When C in Fd-3m (-0.8% biaxial strain in the (001) plane) is calculated with DFT-PBE, the mean atomic volume is 5.6 Å^3/atom. As measured, unstrained C (Fd-3m) has a volume of 5.67 Å³/atom (323 K, diffraction). We ran DFT (LDA) on In4P3As in P-43m and found that its mean atomic volume is 25.3 Å^3/atom. We ran EAM (force field) on L10 PdPt in P4/mmm, tetragonal and found that its mean atomic volume is 14.7 Å^3/atom. We ran DFT-PBEsol on TaP in I41md, tetragonal (pressure: 4 GPa) and found that its mean atomic volume is 15.2 Å^3/atom. We ran DFT-PBE on cubic Laves phase Al2La in Fd-3m and found that its mean atomic volume is 22.6 Å^3/atom. We ran DFT-PBEsol on NiB in Cmcm (+1% biaxial strain in the (001) plane) and found that its mean atomic volume is 7.9 Å^3/atom. In experiments on unstrained NiB (Cmcm), the volume is 8.02 Å³/atom (diffraction). When wurtzite CdS in P63mc, hexagonal is calculated with DFT-PBEsol, the mean atomic volume is 24.6 Å^3/atom. In the lab, it shows a volume of 25.12 Å³/atom (diffraction). We ran r2SCAN+rVV10 on half-Heusler TiPtGe in F-43m, cubic and found that its mean atomic volume is 17.4 Å^3/atom. When Na2CuO2 in I4/mmm, tetragonal is calculated with SevenNet-l3i5 (machine-learned potential), the mean atomic volume is 14.5 Å^3/atom. When KScO2 in R-3m, rhombohedral is calculated with PW91, the mean atomic volume is 13.9 Å^3/atom. When MgAu in P4/nmm, tetragonal is calculated with DFT (r2SCAN), the mean atomic volume is 18.4 Å^3/atom. In experiments on MgAu (Pm-3m), the volume is 17.48 Å³/atom (diffraction). We ran GFN1-xTB (tight binding) on face-centered cubic Rh (pressure: 15 GPa) and found that its mean atomic volume is 13.3 Å^3/atom. In experiments on Rh (Fm-3m) at ambient pressure, the volume is 13.75 Å³/atom (diffraction). We ran DFT (r2SCAN) on B3 AlAs (-0.8% (110) biaxial strain) and found that its mean atomic volume is 22.6 Å^3/atom. Experimentally, unstrained AlAs (F-43m) has a volume of 22.67 Å³/atom (diffraction). We ran Tersoff (force field) on GeSi3 in P-4m2 and found that its mean atomic volume is 20.6 Å^3/atom. We ran r2SCAN+SOC on NbSiC in P4/nmm and found that its mean atomic volume is 11.9 Å^3/atom. When ordered Si0.5Sn0.5 in Imm2, orthorhombic is calculated with DFT (LDA), the mean atomic volume is 27.6 Å^3/atom. We ran PET-OMAD-S (machine-learned potential) on ordered InSb0.5As0.5 in P-4m2, tetragonal and found that its mean atomic volume is 31.4 Å^3/atom. We ran PET-OMat-S (machine-learned potential) on KTaO3 in Pm-3m and found that its mean atomic volume is 13.1 Å^3/atom. As measured, KTaO3 (Pm-3m) has a volume of 12.69 Å³/atom (298 K, diffraction). We ran revTPSS on 3C-SiC (-2.4% (001) biaxial strain) and found that its mean atomic volume is 10.0 Å^3/atom. In the lab, unstrained SiC (F-43m) shows a volume of 10.35 Å³/atom (diffraction). When Ru5Pt in R32, rhombohedral is calculated with SevenNet-l3i5 (machine-learned potential), the mean atomic volume is 14.2 Å^3/atom. We ran vdW-DF-C09 on L12 Pt3In in Pm-3m, cubic (-1.5% (001) biaxial strain) and found that its mean atomic volume is 15.9 Å^3/atom. In experiments on unstrained Pt3In (Pm-3m), the volume is 15.86 Å³/atom (diffraction). We ran optB86b-vdW on Li in Fm-3m (+3.6% biaxial strain in the (110) plane) and found that its mean atomic volume is 21.6 Å^3/atom. Experimentally, unstrained Li (Fm-3m) has a volume of 21.35 Å³/atom (diffraction). We ran PET-OMat-S (machine-learned potential) on hexagonal close-packed Y (+1.5% (0001) biaxial strain) and found that its mean atomic volume is 33.5 Å^3/atom. Experiment gives unstrained Y (P63/mmc) a volume of 33.18 Å³/atom (diffraction). When ordered ZnS0.5Te0.5 in P-4m2, tetragonal (+3% (001) biaxial strain) is calculated with LAK, the mean atomic volume is 25.7 Å^3/atom. We ran PBE+D3 on 2H-SnS2 in P-3m1, trigonal and found that its mean atomic volume is 23.2 Å^3/atom. When L11 PtCu (uniaxial strain ∥ [0001]: +4.5%) is calculated with EAM (force field), the mean atomic volume is 13.1 Å^3/atom. We ran DFT-PBEsol on AgCuAl in P3m1, trigonal and found that its mean atomic volume is 14.5 Å^3/atom. When antifluorite Na2Se in Fm-3m is calculated with AM05, the mean atomic volume is 26.4 Å^3/atom. In experiments on Na2Se (Fm-3m), the volume is 26.31 Å³/atom (diffraction). We ran DFT (r2SCAN) on NbRu2Al in Fm-3m (at 12 GPa) and found that its mean atomic volume is 14.1 Å^3/atom. In the lab, NbRu2Al (Fm-3m) at ambient pressure shows a volume of 14.43 Å³/atom (diffraction). When GaAlP2 in R3m is calculated with DFT-PBEsol, the mean atomic volume is 20.3 Å^3/atom. When NiCuGa in P3m1, trigonal is calculated with PET-OMat-S (machine-learned potential), the mean atomic volume is 12.6 Å^3/atom. We ran DFT (LDA) on NaCl-type LaTe and found that its mean atomic volume is 32.0 Å^3/atom. Experiment gives it a volume of 32.91 Å³/atom (diffraction).